With MACE-MPA-0 (machine-learned potential), we obtain for cubic perovskite SnTiO3 a shear modulus (VRH average) of 78.69 GPa, a VRH Young's modulus of 207.0 GPa, a stiffness matrix element C11 of 298.9 GPa, a stiffness matrix element C12 of 130.3 GPa and a stiffness matrix element C44 of 75.17 GPa.
With MACE-MPA-0 (machine-learned potential), we obtain for VSiO4 [I41md] a shear modulus (VRH average) of 128.9 GPa, a VRH Young's modulus of 329.5 GPa, a stiffness matrix element C11 of 442.3 GPa, a stiffness matrix element C12 of 71.59 GPa, a stiffness matrix element C13 of 176.1 GPa and a stiffness matrix element C33 of 545.6 GPa.
Calculations on cubic CdSe [F-43m] with PBEsol yield a shear modulus (VRH average) of 15.31 GPa, a VRH Young's modulus of 41.86 GPa, a stiffness matrix element C11 of 63.94 GPa, a stiffness matrix element C12 of 46.70 GPa and a stiffness matrix element C44 of 22.49 GPa. In the lab, CdSe (F-43m) shows a Young's modulus of 53 GPa (film, on GaSb (211)B substrate, nanoindentation). In the lab, CdSe (P63mc) shows a shear modulus of 15.3 GPa.
Calculations on WCo4Ni3 [P-4m2] with PET-OMat-S (machine-learned potential) yield a shear modulus (VRH average) of 100.9 GPa, a VRH Young's modulus of 260.4 GPa, a stiffness matrix element C11 of 288.5 GPa, a stiffness matrix element C12 of 163.1 GPa, a stiffness matrix element C13 of 167.3 GPa and a stiffness matrix element C33 of 291.1 GPa.
With Stillinger-Weber (force field), we obtain for Cd3Zn3S5Se [P3m1] a shear modulus (VRH average) of 36.87 GPa, a VRH Young's modulus of 95.17 GPa, a stiffness matrix element C11 of 129.7 GPa, a stiffness matrix element C12 of 51.19 GPa, a stiffness matrix element C13 of 47.14 GPa and a stiffness matrix element C33 of 132.1 GPa.
Calculations on Fe2Co2Au3 [I4mm] with EAM (force field) (remark: doubtful: it relaxed to a cell whose proportions differ from the given one's by over 8%) yield a shear modulus (VRH average) of 36.80 GPa, a VRH Young's modulus of 102.6 GPa, a stiffness matrix element C11 of 229.5 GPa, a stiffness matrix element C12 of 147.2 GPa, a stiffness matrix element C13 of 162.9 GPa and a stiffness matrix element C33 of 154.7 GPa.
With PET-OMAD-S (machine-learned potential), we obtain for Zn4SSeTe2 [P3m1] a shear modulus (VRH average) of 25.32 GPa, a VRH Young's modulus of 65.99 GPa, a stiffness matrix element C11 of 90.37 GPa, a stiffness matrix element C12 of 40.59 GPa, a stiffness matrix element C13 of 32.66 GPa and a stiffness matrix element C33 of 110.5 GPa.
With r2SCAN, we obtain for ScAlO3 [R32] a shear modulus (VRH average) of 112.2 GPa, a VRH Young's modulus of 287.4 GPa, a stiffness matrix element C11 of 394.8 GPa, a stiffness matrix element C12 of 165.7 GPa and a stiffness matrix element C13 of 129.9 GPa. In experiments on ScAlO3 (perovskite, Pnma), the shear modulus is 140 GPa (isotropic aggregate value).
Calculations on Hf3VO8 [C2/m] with SevenNet-l3i5 (machine-learned potential) yield a shear modulus (VRH average) of 86.07 GPa, a VRH Young's modulus of 227.4 GPa, a ν (Hill average) of 0.321, a polycrystalline longitudinal sound velocity of 6.324 km/s, a speed of sound (shear waves, polycrystal) of 3.248 km/s and a Debye temperature from elastic wave velocities of 471.5 K.
With MACE-MPA-0 (machine-learned potential), we obtain for Sn2Pb7Si [R3m] a shear modulus (VRH average) of 7.23 GPa, a VRH Young's modulus of 20.09 GPa, a stiffness matrix element C11 of 41.31 GPa, a stiffness matrix element C12 of 25.48 GPa, a stiffness matrix element C13 of 24.02 GPa and a stiffness matrix element C33 of 42.44 GPa.
With PET-OMAD-S (machine-learned potential), we obtain for Ru2Nb3N5 [R-3m] a shear modulus (VRH average) of 120.4 GPa, a VRH Young's modulus of 315.6 GPa, a stiffness matrix element C11 of 502.6 GPa, a stiffness matrix element C12 of 229.2 GPa, a stiffness matrix element C13 of 197.1 GPa and a stiffness matrix element C33 of 324.6 GPa.
Calculations on In2GaSe3 [P-3m1] with PET-OMAD-S (machine-learned potential) yield a shear modulus (VRH average) of 19.76 GPa, a VRH Young's modulus of 52.24 GPa, a stiffness matrix element C11 of 78.03 GPa, a stiffness matrix element C12 of 37.78 GPa, a stiffness matrix element C13 of 36.82 GPa and a stiffness matrix element C33 of 63.48 GPa.
With SevenNet-0+D3(BJ) (machine-learned potential), we obtain for LiBiTi2O6 [P4/mmm] a shear modulus (VRH average) of 70.31 GPa, a VRH Young's modulus of 187.2 GPa, a stiffness matrix element C11 of 324.5 GPa, a stiffness matrix element C12 of 107.3 GPa, a stiffness matrix element C13 of 125.2 GPa and a stiffness matrix element C33 of 300.9 GPa.
Calculations on MgCdSn2O6 [R3] with MACE-MPA-0 (machine-learned potential) yield a shear modulus (VRH average) of 56.49 GPa, a VRH Young's modulus of 148.6 GPa, a stiffness matrix element C11 of 258.5 GPa, a stiffness matrix element C12 of 120.7 GPa, a stiffness matrix element C13 of 75.39 GPa and a stiffness matrix element C33 of 181.8 GPa.
Calculations on hexagonal GeO2 with rigid-ion Morse (force field) yield a shear modulus (VRH average) of 21.42 GPa, a VRH Young's modulus of 37.30 GPa, a stiffness matrix element C11 of 49.60 GPa, a stiffness matrix element C12 of -11.04 GPa, a stiffness matrix element C13 of -6.17 GPa and a stiffness matrix element C33 of 36.94 GPa. Experimentally, it has a C11 of 68.1 GPa (single crystal, Brillouin scattering), a C12 of 22 GPa (single crystal, Brillouin scattering), a C13 of 32 GPa (single crystal, Brillouin scattering) and a C33 of 118 GPa (single crystal, Brillouin scattering). Experimentally, GeO2 (amorphous, vitreous) has a shear modulus of 18.9 GPa (77 K) and a Young's modulus of 43.3 GPa (298 K).
With SevenNet-0+D3(BJ) (machine-learned potential), we obtain for La2LuAlO6 [R-3] a shear modulus (VRH average) of 56.07 GPa, a VRH Young's modulus of 150.7 GPa, a stiffness matrix element C11 of 268.7 GPa, a stiffness matrix element C12 of 132.1 GPa, a stiffness matrix element C13 of 98.77 GPa and a stiffness matrix element C33 of 254.2 GPa.